Q: What does DFT-r2SCAN give for CrW4V3 in P4/mmm?
A: The unscreened plasma energy of free electrons is 6.70 eV, the least unscreened plasma energy over polarisations is 6.10 eV, the lowest plasmon is 12.21 eV, the sunlight absorbed by an opaque piece is 36 %, the daylight through a 10 nm film is 16 % and the width of hyperbolic range is 0.00 eV.

Q: What does DFT-r2SCAN give for AlPtNiMn in I-4m2?
A: The interband ε2 (3 eV) is 11 and the interband ε2 (5 eV) is 7.3.

Task: estimate the DFT-r2SCAN result for Sn3Cu2Ca2 in C2/m.
Answer: resistivity times mean free path along worst axis 21.7 ×10⁻¹⁶ Ω m²

Q: What does r2SCAN+rVV10 give for AuSr2As2 in C2/m?
A: The interband ε2 (0.5 eV) is 3.6, the interband ε2 (0.75 eV) is 2.8, the interband ε2 (1 eV) is 3.1, the interband ε2 (1.25 eV) is 4.7, the interband ε2 (1.5 eV) is 9.7 and the interband ε2 (2 eV) is 11.

Q: What does DFT-HSE06 give for Pd6LuNaO8 in Pm-3?
A: The calculated band gap is 0.51 eV.

Task: estimate the r2SCAN+rVV10 result for C7H5N in C2/c.
Answer: electron mass (along b) 2.3 m_e, electron mass (at 21° from the normal to the ab plane) 2.4 m_e and electron mass (at 4° from [10−1]) 5.0 m_e

Q: What does r2SCAN+U give for PdNiCuO4 in Imma?
A: The formation energy is -0.84 eV per atom.

Task: estimate the DFT-r2SCAN result for MgGe2Se3 in Immm.
Answer: electron density of states mass 0.54 m_e, effective density of conduction states at 300 K 1e+19 per cm³, distance to the next conduction band 0.20 eV, hole mass 0.16 m_e, hole density of states mass 0.40 m_e and effective density of valence states at 300 K 6.2e+18 per cm³

Q: What does DFT-HSE06 give for FeCoSe2 in P-4m2?
A: The calculated least direct gap is 1.89 eV.

Q: What does DFT-r2SCAN give for NpFe in Fd-3m?
A: The plasma frequency is 2.50 eV, the rms Fermi velocity is 2.23 ×10⁵ m/s, the resistivity times mean free path is 18.9 ×10⁻¹⁶ Ω m² and the spin polarisation of current is 53 %.

Q: What does DFT-r2SCAN give for RhHf2 in I4/mmm?
A: The mean Bader charge (Rh) is -1.62 e.

Task: estimate the DFT-r2SCAN result for Al4FeMn in P4/mmm.
Answer: net magnetic moment 0.00 μB per atom

Task: estimate the DFT-r2SCAN result for Zr2Sc3Sb3 in P63/mcm.
Answer: formation energy -0.92 eV per atom

Q: What does DFT-r2SCAN give for ZnAgSr6 in I4/mmm?
A: The field gradient Vzz (Ag) is 1.38 ×10²¹ V/m², the field gradient's asymmetry (Ag) is 0.00, the field gradient Vzz (Zn) is 0.35 ×10²¹ V/m², the field gradient's asymmetry (Zn) is 0.00, the quadrupole coupling size (Zn) is 1.03 MHz and the highest NQR line (Zn) is 0.310 MHz.

Task: estimate the DFT-r2SCAN result for GaCuNi2 in P4/mmm.
Answer: nearest neighbours (Ni–Cu) 2.49 Å and nearest neighbours (Ni–Ga) 2.49 Å

Task: estimate the DFT-r2SCAN result for La3Co2Al3 in C2/m.
Answer: elastic constant (C46) -3.8 GPa

Task: estimate the DFT-r2SCAN result for Ca2H2Te in I4/mmm.
Answer: energy above hull 20 meV/atom, cohesive energy 3.38 eV/atom, density 3.68 g/cm³ and formation energy with spin-orbit coupling -1.150 eV/atom

Task: estimate the DFT-r2SCAN result for Au4Pd15Mn in P4/mmm.
Answer: magnetisation 0.29 T and spin polarisation at Fermi level -28 %

Task: estimate the DFT-HSE06 result for LaBaLiBr6 in P-31c.
Answer: calculated band gap 5.58 eV

Task: estimate the r2SCAN+rVV10 shifted to the HSE06 gap result for RbBaUSe4 in I4mm.
Answer: refractive index at 589 nm (across c) 3.67 and refractive index at 589 nm (along c) 2.85

Task: estimate the r2SCAN+U+rVV10 result for CuPbK2Cl6 in P21/c.
Answer: field gradient Vzz (K) -0.66 ×10²¹ V/m², field gradient's asymmetry (K) 0.61, quadrupole coupling size (K) 0.956 MHz, highest NQR line (K) 0.506 MHz, field gradient Vzz (Pb) -11.0 ×10²¹ V/m² and field gradient's asymmetry (Pb) 0.88

Q: What does r2SCAN shifted to the HSE06 gap give for Sc2YLi3Se6 in C2/m?
A: The refractive index at long wavelengths is 2.56, the electronic permittivity is 6.53, the refractive index at 589 nm is 2.78, the birefringence at long wavelengths is 0.147, the birefringence at 589 nm is 0.225 and the onset of direct absorption at 1 per μm is 3.05 eV.

Task: estimate the r2SCAN+rVV10 result for C15H17NO5S2 in P21.
Answer: mean electron effective mass 12.00 electron masses

Q: What does r2SCAN+rVV10 give for NaAgSbBr6 in P312?
A: The net spin moment (with spin-orbit coupling) is 0.46 μB per formula unit.

Q: What does DFT-r2SCAN give for Ga3PdNi2 in P4/mmm?
A: The wavelength (dip in reflectance) is 650 nm and the reflectance (dip in reflectance) is 38 %.

Q: What does r2SCAN+rVV10 give for palladium ditelluride in Pnma?
A: The bulk modulus is 70 GPa.
As measured, PdTe2 (trigonal CdI2 type, P-3m1) has a bulk modulus of 102 GPa (high-pressure X-ray diffraction).

Task: estimate the DFT-r2SCAN result for Al4Ni2HfLa in Amm2.
Answer: unscreened plasma energy of free electrons 3.10 eV, least unscreened plasma energy over polarisations 2.02 eV, lowest plasmon 14.79 eV, plasmonic quality −ε1/ε2 at 633 nm 0.03, sunlight absorbed by an opaque piece 44 % and daylight through a 10 nm film 22 %

Task: estimate the r2SCAN+rVV10 result for HgCuTl2Cl6 in C2/m.
Answer: calculated band gap 1.02 eV

Q: What does r2SCAN+rVV10 give for Ag2RbAsS4 in I222?
A: The electrons per atom (filled shells, Rb 4p) is 6.0, the band centre from the valence band top (filled shells, Rb 4p) is -10.81 eV, the electrons per atom (filled shells, Ag 4d) is 9.8, the band centre from the valence band top (filled shells, Ag 4d) is -3.85 eV, the electrons per atom (filled shells, As 4s) is 1.4 and the band centre from the valence band top (filled shells, As 4s) is -13.98 eV.

Task: estimate the DFT-r2SCAN result for Sc6P5Cl in C2/m.
Answer: resistivity times mean free path along worst axis 23.5 ×10⁻¹⁶ Ω m²

Q: What does DFT-r2SCAN give for Na6BrCl5 in C2/m?
A: The calculated least direct gap is 5.64 eV.

Task: estimate the r2SCAN+rVV10 result for OsKP in P4/nmm.
Answer: formation energy -0.40 eV per atom